* Hf3GeO8 in P4/mmm, tetragonal: DFT (PBE) formation energy per atom -2.71 eV atom⁻¹
* Hf2Ti2TaN5 in Imm2, orthorhombic: vdW-DF density of states N(E) averaged over approximately EF ± 0.2 eV 0.422 states/eV per atom
* TaNbC2 in P-6m2, on the lattice of TaNbN2: DFT (r2SCAN) density of states N(E) averaged over approximately EF ± 0.2 eV 0.486 states/eV per atom, mean carrier speed at the Fermi energy 4.636 10⁵ m/s
* InGaTe2, sheet: PBE0@PBE calculated band-gap energy 2.75 eV
* MnFeCo6 in P4/mmm, tetragonal: MEAM (force field) atomic volume 11.2 Å³/atom
* Pt2CuAl6 in P-3m1, trigonal, 6 GPa: DFT (r2SCAN) atomic volume 16.0 Å³/atom
* BaSrPb2O6 in P4/mmm, tetragonal: MACE-MPA-0 (machine-learned potential) second-order elastic constant C44 38.49 GPa, isotropic Poisson ratio (VRH) 0.287, vL (polycrystal) 4.811 km s⁻¹, transverse sound velocity vt of the polycrystalline aggregate 2.628 km s⁻¹, Debye temperature derived from elastic moduli 345.7 K
* tetragonal silver gallium sulfide: DFT (r2SCAN) atomic volume 21.5 Å³/atom [observed: volume = 21.30 Å³/atom (diffraction)]
* beta-Sn in I41/amd, +2% biaxial strain in the (001) plane: GFN1-xTB (tight binding) lowest optical phonon frequency at Γ (imaginary shown as negative) -53.60 cm⁻¹
* Ti6GaAl5 in C2/m, monoclinic: PET-OMAD-S (machine-learned potential) formation energy per atom -0.43 eV atom⁻¹
* stannite-type copper manganese tin sulfide, biaxial ε∥ = +0.75%, (100) plane: WC calculated band-gap energy 0.00 eV [observed: unstrained Cu2MnSnS4 (stannite, I-42m): band gap = 1.59 eV (direct)]
* alpha-Ga2O3 in R-3c, at 3 GPa: DFT (PBEsol) calculated lowest direct bandgap 3.154 eV [observed: Ga2O3 (α (corundum), R-3c) at ambient pressure: smallest direct gap = 5.3 eV]
* ordered In0.5Ga0.5Bi in R3m, rhombohedral: r2SCAN+D3(BJ) density of states N(E) averaged over approximately EF ± 0.2 eV 0.105 states/eV per atom
* Hf3ZrO8 in Amm2, +0.8% uniaxial strain along [100]: HSE06@PBE calculated lowest direct bandgap 6.439 eV
* PbSiAs2 in R3m, rhombohedral, biaxial ε∥ = -1.5%, (0001) plane: MACE-MPA-0+D3(BJ) (machine-learned potential) atomic volume 26.6 Å³/atom
* rutile-type silica: MACE-MPA-0 (machine-learned potential) Voigt–Reuss–Hill shear modulus 202.3 GPa, aggregate Young's modulus Y (VRH) 489.5 GPa, second-order elastic constant C11 410.3 GPa, second-order elastic constant C12 165.8 GPa, second-order elastic constant C13 193.1 GPa, second-order elastic constant C33 682.5 GPa [observed: shear modulus = 228 GPa (Brillouin scattering), Young's modulus = 536.2 GPa (single crystal, Hill average of measured single-crystal constants), C11 = 455 GPa (single crystal, Brillouin scattering), C12 = 199 GPa (single crystal, Brillouin scattering), C13 = 203 GPa (stishovite (rutile structure), 298 K), C33 = 776 GPa (stishovite (rutile structure), 298 K)]